DFT results

Cs2PtF4Cl2 [I4/mmm], (100) surface, 3.5 Å film | HSE06 | surface formation energy 0.14 J/m2
TlSe-type indium monotelluride, Nb_In (10-fold site), site fraction 1/16 | r2SCAN (remark: doubtful: the cell's symmetry or starting geometry may have kept it from a lower structure) | substitution energy 3.30 eV
rutile magnesium fluoride [P42/mnm, No. 136], O_F, 12.5% O doping | HSE06 | unit cell dimension a 4.677 angstrom | unit cell dimension c 3.063 angstrom | average distance from the dopant site to its 3 nearest neighbors 2.049 angstrom | relative variation of the volume per atom 1.800 %
RuCoNiAl (100) [I-4m2, No. 119], 5.4 Å thin film | PBEsol | net magnetic moment μ 0.60 μB per atom
AuAgCu2 [Pmmm, No. 47] | mTASK | DOS near EF (about ±0.2 eV) 0.247 states/eV per atom | Fermi velocity averaged over the Fermi surface 11.56 10⁵ m/s
CaF2-type uranium dinitride | r2SCAN | unit cell dimension a 5.264 angstrom | density 12.12 g/cm³ | mean nearest-neighbour distance 2.279 angstrom | avg. distance from U to its 8 NNs 2.279 angstrom; vs measured: a = 5.32 Å (cF12), density 11.73 g/cm³ (face-centred cubic)
La2Sc2BiSb [I4mm, No. 107] | PBEsol | elastic stiffness coefficient c33 120.9 GPa | elastic stiffness coefficient c44 23.74 GPa | Poisson's ratio (Voigt–Reuss–Hill average) 0.295 | isotropic aggregate VP 3.950 km/s | isotropic aggregate VS 2.130 km/s | Debye temperature ΘD from the average sound velocity 232.3 K
Sn3Ge7Si2 [P3m1, No. 156], Sb_Sn (next to 1 Ge and 3 Sn), site fraction 1/9 | HSE06 | DOS near EF (about ±0.4 eV) 0.182 states/eV per atom
Ti2VO6 [Pnnm] | r2SCAN | formation energy from the elements -3.04 eV per atom
Zn6S2Se3Te [Cm], Sb substituting for Se (site 2 of 3), 1 in 9 | PET-OMat-S (machine-learned potential) | substitution energy 2.21 eV
Zr6FeBi2 [P31m, No. 157] | r²SCAN+SOC | DOS near EF (about ±0.4 eV) 0.917 states/eV per atom
CdIn2SiAs4 [I-42m, No. 121], In_Si (q = 0), supercell size: 32 atoms, reference: pure elements | LDA (remark: doubtful: it includes the strain energy of another functional's geometry) | E_form 0.37 eV
TiZn3 (0001) [P63/mmc, No. 194], 6.4 Å thin film | PET-OMAD-S (machine-learned potential) | surface formation energy 1.58 J/m2
Fe5As4 [Imm2, No. 44] | PBEsol | DOS near EF (about ±0.4 eV) 0.938 states/eV per atom | spin polarisation of the electronic states near the Fermi level -32.25 % | largest local spin magnetic moment μ_spin 1.800 μ_B
Cd2SiGeO6 [R3, No. 146] | HSE06 | mean atomic volume 10.9 Å^3/atom
Zr7As4 [P-1, No. 2], Bi_As (site 4 of 4), site fraction 1/16 | MACE-MPA-0 (machine-learned potential) | substitution energy 2.18 eV
Ba3Rh [Cmcm] | SevenNet-l3i5 (machine-learned potential) | mean atomic volume 44.1 Å^3/atom
Hf3S5Te [P31m, No. 157], V_Te (q = 0), supercell size: 54 atoms, reference: pure elements | PET-OMat-S+D3(BJ) (machine-learned potential) | E_form 2.30 eV
Cs2IrFCl5 (100) [I4mm, No. 107], 10.7 Å thin film | SevenNet-0 (machine-learned potential) | surface formation energy 0.09 J/m2
Cd3Al2GaAs3Se3 [Cm, No. 8] | PET-OMat-S (machine-learned potential) | isotropic aggregate VS 2.298 km/s | Debye temperature ΘD from the average sound velocity 256.4 K
Pb2AuI7 [P-1, No. 2], V_I (q = 0) (site 4 of 4), cell size N_atoms = 30 | r2SCAN | calculated widest gap in the density of states around EF 1.280 eV | calculated energy separation between the highest filled and lowest empty states 0.000 eV
HfTi2MoN4 [P2/m, No. 10] | PET-OMat-S (machine-learned potential) | G_Hill 127.8 GPa | polycrystalline Young's modulus (Hill) 330.7 GPa | highest phonon frequency at q = 0 for the cell used in the calculation 597.1 1/cm | Poisson's ratio (Voigt–Reuss–Hill average) 0.294 | isotropic aggregate VP 7.133 km/s | isotropic aggregate VS 3.853 km/s
α-SnF2 [C2/c], neutral Sn vacancy (3-fold site), 48-atom cell | PBEsol | mean radial displacement of the defect's first coordination shell (positive outward) 0.543 angstrom | displacement d_max of the most displaced host atom 2.607 angstrom
rhodium dioxide [Pa-3, No. 205] | MACE-MPA-0 (machine-learned potential) | formation energy from the elements -0.86 eV per atom; vs measured: RhO2 (P42/mnm): formation enthalpy -244.9 kJ/mol (powder, 298.15 K, solid-state EMF cell)